Simulation summary

1. Ca2Hf3O8 (C2/m), +1.5% shear strain between [100] and [010]: r2SCAN meta-GGA static dielectric constant 14.6
2. Al4GaSb5 (I-4m2): DFT (PBEsol) (remark: doubtful) static dielectric constant 14.3
3. SrB2HfO6 (R-3c): DFT (PBEsol) static dielectric constant 10.9
4. Li3Cl2At (Imm2), (001) in-plane biaxial strain of -1.2%: r2SCAN meta-GGA static dielectric constant 5.4
5. AlP (P42/mnm), (100) in-plane biaxial strain of -1.5%: SG4 static dielectric constant 10.5 [lab value: unstrained AlP (F-43m): static permittivity = 9.8 (compilation)]
6. Li4HfPtO6 (C2): r2SCAN meta-GGA static dielectric constant 18.9
7. Pt2ZnMgO6 (R3): DFT (PBEsol) (remark: doubtful) static dielectric constant 13.5
8. Li2O (Pnma), uniaxial strain ∥ [010]: +0.5%: r2SCAN meta-GGA static dielectric constant 13.2 [lab value: unstrained Li2O (Fm-3m): static permittivity = 6 (at 7-15 GHz, before irradiation, microwave cavity perturbation)]
9. Fr2CaTe2 (Ibam): DFT (PBEsol) static dielectric constant 8.6
10. Al2SrTe4 (I422): DFT (PBEsol) static dielectric constant 12.5
11. post-perovskite SnCaO3: r2SCAN+D3(BJ)-ATM static dielectric constant 12.3 [lab value: SnCaO3 (perovskite, Pnma): static permittivity = 14 (ceramic, 293 K, at 1 MHz)]
12. Mg3BeS2Te2 (R3m): DFT (PBEsol) static dielectric constant 8.0
13. V2MgO6 (C2/m): DFT (PBEsol) (remark: doubtful: this method may have relaxed the cell to another structure than the given one) static dielectric constant 11.7
14. CaBaTe2 (P4/mmm): r2SCAN meta-GGA static dielectric constant 18.1
15. Al8CdCaO14 (C2): DFT (PBEsol) static dielectric constant 18.1
16. orthorhombic SrPbO3 (Pnma): r2SCAN meta-GGA (remark: doubtful) static dielectric constant 21.3
17. double perovskite Ba2YSbO6 (Fm-3m): r2SCAN meta-GGA static dielectric constant 21.7 [lab value: static permittivity = 25 (cubic)]
18. Nb2CaO6 (C2/m): DFT (PBEsol) static dielectric constant 16.1 [lab value: Nb2CaO6 (Pbcn): static permittivity = 22.8 (298 K, component 11, at 5-500 kHz)]
19. Al4GaInP2As4 (Cm), (100) in-plane biaxial strain of +2%: r2SCAN meta-GGA static dielectric constant 11.4
20. CaB2O4 (Cccm): r2SCAN+D3(BJ) static dielectric constant 7.5
21. CaO (F-43m): DFT-LDA static dielectric constant 6.8 [lab value: CaO (Fm-3m): static permittivity = 11.6]
22. Ca3PbS4 (P4/mmm), at 6 GPa: DFT (PBEsol) (remark: doubtful) static dielectric constant 18.3
23. NbTaBaO6 (Cm), uniaxial strain ∥ [001]: +1.5%: DFT (PBEsol) static dielectric constant 15.8
24. CsSr2NaCl6 (R3), at the lattice parameters of NaSr2TlCl6: r2SCAN meta-GGA static dielectric constant 6.5